We ran r²SCAN+rVV10 on tetragonal Fe3PdNi12 (space group P4/mmm) and found that its mean atomic volume is 11 A^3/atom.
We ran r2SCAN on monoclinic Ta4Mo3 (space group C2/m) and found that its mean atomic volume is 17 A^3/atom.
When C10H8 (space group P21/c) (at 1.5 GPa) is calculated with r²SCAN+D3(BJ), the effective mass of electrons is 2.72 mₑ.
When trigonal SnZnSSe (space group P3m1) (+1% isotropic strain within the (0001) plane) is calculated with evGW0@r²SCAN, the calculated band gap is 1.6 eV.
When hexagonal triuranium octoxide (space group P-62m) is calculated with HSE06, the maximum local spin moment is 0.586 Bohr magnetons.
When tetragonal Ta2Co (space group I4/mcm) (+1% isotropic strain within the (110) plane) is calculated with EAM (force field), the mean atomic volume is 16 A^3/atom. In the lab, unstrained Ta2Co (I4/mcm) shows a volume of 15.49 Å³/atom (diffraction).
When tetragonal Ta3TiO8 (space group I-42m) is calculated with r²SCAN+D3(BJ)-ATM, the calculated band gap is 0.0 eV.
We ran PBEsol+DMFT on AuCoS2 (space group P2/c) and found that its largest local d moment surviving at long times in the paramagnet is 0.000 Bohr magnetons, its max. instantaneous d moment is 1.268 Bohr magnetons and its effective mass enhancement is 1.155.
We ran HSE06+D3 on triclinic C4Cl4S3 (space group P-1) (pressure: 1 GPa) and found that its lattice parameter a is 7.522 Å, its length of lattice vector b is 7.810 Å, its lattice constant c is 8.574 Å, its ρ_calc is 2.127 g/cm^3, its mean nearest-neighbour distance is 1.643 Å and its minimum first-shell coordination distance d_min of Cl is 1.679 Å.
We ran r2SCAN on CdS (space group P3m1) and found that its mean atomic volume is 25 A^3/atom. In the lab, CdS (F-43m) shows a volume of 24.81 Å³/atom (diffraction).
When trigonal Cs2CeI6 (space group P-3m1) is calculated with r2SCAN (remark: doubtful), the hole effective mass (harmonic mean over directions) is 1.043 mₑ.
We ran PBEsol on tetragonal Ti2Co3Ni2Al3 (space group P4mm) (pressure: 6 GPa) (remark: doubtful: the run may have ended in a false, metastable or unconverged electronic or spin state) and found that its maximum local spin moment is 0.000 Bohr magnetons.
We ran r2SCAN on tetragonal CdHgSSe (space group I-4m2) (remark: doubtful: the gap is so narrow that the bands may be inverted) and found that its hole effective mass (harmonic mean over directions) is 0.084 mₑ.
We ran BLYP+SOC on tetragonal CoRu2Au (space group P4/mmm) and found that its density of states N(E) averaged over approximately EF ± 0.2 eV is 1.363 states/eV per atom, its maximum local spin moment is 0.782 Bohr magnetons and its maximum absolute site-resolved orbital moment m_orb is 0.024 Bohr magnetons.
We ran HSE06 on tetragonal LiScPdGe (space group P4222) and found that its calculated band gap is 0.0 eV.
We ran PET-OMat-S (machine-learned potential) on cubic Co7Sn (space group Fm-3m) and found that its softest optical mode frequency at q = 0 (negative if unstable) is 64.67 1/cm.
When trigonal CsK5P2 (space group P3m1) (with the lattice vectors of RbK5P2) is calculated with PBEsol, the elastic constant C33 is 37.91 GPa, the elastic constant C44 is 5.24 GPa, the polycrystalline Poisson's ratio ν (Hill average) is 0.329, the longitudinal sound speed in the polycrystalline material is 3.292 km s⁻¹, the polycrystalline transverse sound velocity is 1.663 km s⁻¹ and the elastic-constant Debye temperature TD is 170.2 K.
We ran PBEsol on monoclinic AgGaOS (space group P21/c) and found that its hole effective mass (harmonic mean over directions) is 0.994 mₑ and its median optical excitation energy is 5.442 eV.
We ran r2SCAN on rhombohedral NaLiGeTeO6 (space group R3) (-2% isotropic strain within the (0001) plane) (remark: doubtful) and found that its hole effective mass (harmonic mean over directions) is 5.204 mₑ.
We ran AM05 on VNiSi (space group Pnma) and found that its density of states N(E) averaged over approximately EF ± 0.4 eV is 0.785 states/eV per atom.
We ran LDA on monoclinic Na2MgZrSeS3 (space group Pm) and found that its effective mass of electrons is 0.45 mₑ.
We ran PBEsol on rhombohedral LiGe2 (space group R-3m) (+2% uniaxial deformation along [0001]) and found that its mean atomic volume is 19 A^3/atom.
When triclinic SrCaPd2CuGe3 (space group P1) (+1% uniaxial deformation along [001]) is calculated with r2SCAN, the lattice parameter a is 6.097 Å, the length of lattice vector b is 6.104 Å, the lattice constant c is 8.946 Å, the ρ_calc is 6.404 g/cm^3, the mean nearest-neighbour distance is 2.638 Å and the minimum first-shell coordination distance d_min of Cu is 2.387 Å.
We ran DD-RSH-CAM on triclinic C6H5IN2 (space group P-1) and found that its calculated smallest valence-to-conduction band gap at the same k-point is 3.479 eV.
We ran r2SCAN on orthorhombic Nb16CuPt (space group Cmmm) (+2.4% isotropic strain within the (010) plane) and found that its lattice parameter a is 10.17 Å, its length of lattice vector b is 13.40 Å, its lattice constant c is 4.708 Å, its ρ_calc is 9.034 g/cm^3, its mean nearest-neighbour distance is 2.770 Å and its minimum first-shell coordination distance d_min of Pt is 2.801 Å.
We ran r2SCAN on Fe6AlSi (space group P4/mmm) and found that its magnetic moment per atom is 1.8 μB/atom. Measurements on Fe3Al0.5Si0.5 (alloy, Fm-3m) find a saturation moment per atom of 1.18 μB (spontaneous magnetisation at 300 K, vibrating sample magnetometer).
We ran MACE-MPA-0 (machine-learned potential) on tetragonal Ti5Ta4Ir (space group P4/mmm) and found that its softest optical mode frequency at q = 0 (negative if unstable) is 37.49 1/cm.
When monoclinic AuCu2Sn4 (space group C2/m) is calculated with PET-OMAD-S (machine-learned potential), the formation energy per atom is -0.1 eV atom⁻¹.
When Pt2Al3 (space group P-3m1) is calculated with BLYP, the mean atomic volume is 17 A^3/atom.
When orthorhombic EuMg5Ga2 (space group Immm) is calculated with PBEsol, the density of states N(E) averaged over approximately EF ± 0.2 eV is 0.826 states/eV per atom, the spin polarization P close to the Fermi level is 53.38 % and the maximum local spin moment is 6.564 Bohr magnetons.
We ran TM on trigonal Co3Pt4Cu5 (space group P3m1) and found that its magnetic moment per atom is 0.5 μB/atom.
When tetragonal In2PAs (space group P-4m2) is calculated with PBEsol, the softest optical mode frequency at q = 0 (negative if unstable) is 47.83 1/cm.